Simulation summary

When In2GaAlP4 in Cm is calculated with HSE06, the calculated band gap is 2.08 eV. Measurements on Al0.25Ga0.25In0.5P (alloy, F-43m) find a band gap of 2.25 eV (disordered alloy, at direct-indirect crossover composition). We ran GGA-PBE on the (110) surface of MgPb4SnS6 in P2/m (3.6-Å-thick slab) and found that its ionization potential (IP) is 3.83 eV. We ran PBE+D3 on BiSb3Te6 in Cm and found that its calculated band gap is 0.00 eV. Experiment gives BiSb3Te6 (alloy, R-3m) a band gap of 0.17 eV (FTIR absorption edge). When the (100) surface of PdNiGeSi in Pmn21 (6.9-Å-thick slab) is calculated with GGA-PBEsol, the work function Φ is 4.63 eV. We ran GGA-PBEsol on the (100) surface of NaFeAs (sodium iron arsenide) in P4/nmm (7.9-Å-thick slab) (remark: doubtful: it includes the strain energy of another functional's geometry) and found that its specific surface energy is 1.22 J/m^2. We ran GGA-PBEsol on the (11-20) surface of Na5Cl4Br in R-3m (6.0-Å-thick slab) and found that its electron affinity χ is 2.05 eV. We ran SCAN on cadmium substituting for aluminum (Cd_Al) (site 2 of 3) in MoAl5 in P6322 (1 out of 30) and found that its DOS within ~0.4 eV of EF is 0.229 states/eV per atom. We ran r²SCAN on CsVBr3 in P63/mmc (remark: not the ground state) and found that its maximum spin magnetic moment on a single atom is 2.576 μB. When it is measured, the ordered moment is 1.87 μB (CsNiCl3 type, for V, neutron diffraction). We ran PET-MAD-S 1.6 (machine-learned potential) on Ag7Au5In2Sn2 in I-42m and found that its enthalpy of formation is -0.04 eV atom⁻¹. We ran revTPSS on a neutral arsenic vacancy defect (Vac_As) in B6As (boron subarsenide) in R-3m (56-atom simulation cell) and found that its total spin moment per cell is 0.999 μB and its maximum spin magnetic moment on a single atom is 0.228 μB. When a neutral gallium vacancy defect (Vac_Ga) in Ga4As3N in P-43m (relative to the pure elements, supercell of 32 atoms) is calculated with PET-OMAD-S (machine-learned potential), the E_f is 2.32 eV. When the (100) surface of Au4NI in I-4m2 (10.8-Å-thick slab) is calculated with PET-MAD-S 1.6 (machine-learned potential), the specific surface energy is 0.44 J/m^2. When a neutral zinc vacancy defect (Vac_Zn) in MgZnO2 in R-3m (32-atom simulation cell) is calculated with GGA-PBE, the total spin moment per cell is 2 μB and the maximum spin magnetic moment on a single atom is 0.246 μB. When a neutral sulfur-on-selenium antisite (S_Se) (site 2 of 2) in InGa3Se2S2 in P3m1 (32-atom simulation cell) is calculated with PBE+D3(BJ), the avg. 1NN radial relaxation around the defect (+ outward, − inward) is -0.033 angstrom and the displacement d_max of the most displaced host atom is 0.033 angstrom. We ran LDA on SnSb2Se2Te2 in R3m and found that its C44 is 36.47 GPa and its Voigt-Reuss-Hill Poisson ratio ν_VRH is 0.245. We ran r²SCAN on the (10-10) surface of Ta2NbP3 in P-62m (9.9 Å film) and found that its specific surface energy is 2.66 J/m^2. We ran LDA on a neutral phosphorus vacancy defect (Vac_P) (site 5 of 6) in GaAl5P6 in Cm (relative to the pure elements, supercell of 36 atoms) (remark: doubtful: it includes the strain energy of another functional's geometry) and found that its E_f is 4.19 eV. When Sb4SeTe5 in C2/m is calculated with rev-vdW-DF2, the cell parameter a is 20.27 angstrom, the cell parameter along the b axis is 4.271 angstrom, the c is 7.392 angstrom, the density is 6.294 g/cm^3, the mean nearest-neighbour (NN) spacing is 3.030 angstrom and the angle β between the conventional lattice vectors a and c is 96.94 °. We ran GGA-PBEsol on Ni2Cu in I4/mmm and found that its calculated band gap is 0.00 eV. We ran GGA-PBE on the (100) surface of CoNiSi2 in Pmn21 (9.5-Å-thick slab) and found that its specific surface energy is 1.98 J/m^2. We ran GGA-PBE on the (11-20) surface of RhCo in R-3m (7.9-Å-thick slab) and found that its mean nearest-neighbour (NN) spacing is 2.483 angstrom, its height difference between the highest and lowest nuclei in the film is 6.512 angstrom and its minimum atomic pair distance r_min is 2.399 angstrom. We ran PBE0@PBE on the (11-20) surface of PbSnSTe in R3m (8.8-Å-thick slab) and found that its calculated minimum vertical band gap is 2.197 eV. We ran r²SCAN on the (100) surface of PdSeS in Pca21 (11.6-Å-thick slab) (remark: doubtful) and found that its DOS within ~0.2 eV of EF is 0.189 states/eV per atom. We ran GGA-PBE on the (11-20) surface of Cd2AsBr in P3m1 (4.5-Å-thick slab) and found that its ionization potential (IP) is 5.51 eV.